Simulation summary

[PET-OMAD-S+D3(BJ) (machine-learned potential)] Hf2SnPtS8 (P2/m), uniaxial [100] strain of -2.4%: strain-induced change in total energy = 4.663 meV per atom, σ (uniaxial, tension positive) = -3.123 GPa
[DFT (PBEsol)] In2GaP3 (I-4m2), -3% biaxial (110) strain at constant perpendicular cell length: electron effective mass m* = 0.11 m_e
[SevenNet-0 (machine-learned potential)] Mg2TiSnO6 (R3): mean atomic volume = 11.1 Å³/atom
[HSE06@PBE] ordered W0.5Mo0.5S2 (P-6m2): calculated VBM–CBM gap = 1.41 eV [expt.: W0.5Mo0.5S2 (alloy, P63/mmc): band gap = 1.4 eV (photoluminescence at ambient conditions)]
[r²SCAN+D3(BJ)] AuCuSn2 (P3m1), (0001) biaxial strain, ε = -2.4%: calculated VBM–CBM gap = 0.00 eV
[B3LYP] CsSnIBr2 (P4/mmm), +1% uniaxial strain along [110]: calculated VBM–CBM gap = 1.53 eV [expt.: unstrained CsSnIBr2 (phase not stated): optical gap = 1.65 eV (Tauc plot)]
[PW91] ordered Mg0.5Zn0.5O (P4/mmm), (001) biaxial strain, ε = +3%: calculated VBM–CBM gap = 1.37 eV [expt.: Mg0.5Zn0.5O (alloy): band gap = 4.5 eV (film, metastable solid solution)]
[r2SCAN meta-GGA] Mg2MnO4 (Pbam): net magnetic moment μ = 0.43 μB/atom
[PBE+D3(BJ)] ordered As2S1.5Te1.5 (R3m): lowest optical-branch frequency at the BZ center (negative for an imaginary mode) = 15.19 cm^-1
[DFT (PBEsol)] CoCuNiSn (F-43m): net magnetic moment μ = 0.11 μB/atom
[LAK] wurtzite CdSe (P63mc): calculated minimum direct energy gap = 1.268 eV [expt.: band gap = 1.74 eV (hexagonal)]
[GFN1-xTB (tight binding)] Ga3PAs2 (Imm2), uniaxial [001] strain of -0.75% (remark: without LO-TO splitting): highest Γ-point phonon frequency = 309 cm^-1
[DFT (PBEsol)] Sc3InN4 (R-3m): directionally averaged hole effective mass (harmonic mean) = 0.388 m_e
[PET-OMat-S (machine-learned potential)] Na2Pd3Ni3Ge4 (P6/mmm), uniaxial [0001] strain of -1%: mean atomic volume = 16.6 Å³/atom
[DFT (PBE)] WSTe, sheet (remark: doubtful): E_vac − E_CBM = 2.97 eV
[DFT (PBE)] Na2H4NiSe2O10 (P-1), -1% biaxial strain in the (100) plane: unit-cell parameter a = 5.613 Å, lattice constant b = 5.948 Å, c-axis length = 7.252 Å, mass density = 3.372 g cm⁻³, average nearest-neighbour interatomic distance = 1.554 Å, shortest bond length from Se to its first coordination sphere = 1.651 Å [expt.: Na2H4NiSe2O10 (P-1): a = 5.912, b = 7.182, c = 5.511 Å (structure determination, on the paper's own axes)]
[DFT (PBEsol)] BaMgMoWO8 (I-4): mass density = 5.746 g cm⁻³, average nearest-neighbour interatomic distance = 1.896 Å, unit-cell parameter a = 5.374 Å, c-axis length = 11.40 Å, average nearest-neighbor distance at the 8-coordinate Mg site = 2.423 Å
[PET-MAD-S 1.6 (machine-learned potential)] Ti3WIrCu5 (Amm2) (remark: without LO-TO splitting): highest Γ-point phonon frequency = 279 cm^-1
[PBE+U] Rb2Fe2As2O7 (Imm2): net magnetic moment μ = 0.00 μB/atom
[DFT-LDA] TaCr5N6 (Cm), ferromagnetic: electronic density of states near the Fermi level (within about 0.4 eV) = 0.667 states/eV per atom, largest atomic spin magnetic moment = 0.009 Bohr magnetons
[DFT (PBE)] KLuAlTaO6 (P4mm): E_form = -2.84 eV per atom
[DFT-LDA] Sc2AgSn (F-43m), in the Li2AgSn lattice: electronic density of states near the Fermi level (within about 0.2 eV) = 1.905 states/eV per atom, ⟨vF⟩ = 1.510 10⁵ m/s
[DFT (PBE)] TiMoSi4 (F222), uniaxial [001] strain of +1.5%: d_max from Ti to its first coordination shell = 3.213 Å, average lateral strain = -0.452 %
[PET-OMat-S (machine-learned potential)] PtNiAl3 (P3m1): elastic modulus C44 = 78.97 GPa, polycrystalline Poisson's ratio ν (Hill average) = 0.269, speed of sound (longitudinal, polycrystalline) = 5.726 km/s, shear sound speed (polycrystalline) = 3.217 km/s, Debye temperature from elastic wave velocities = 431.2 K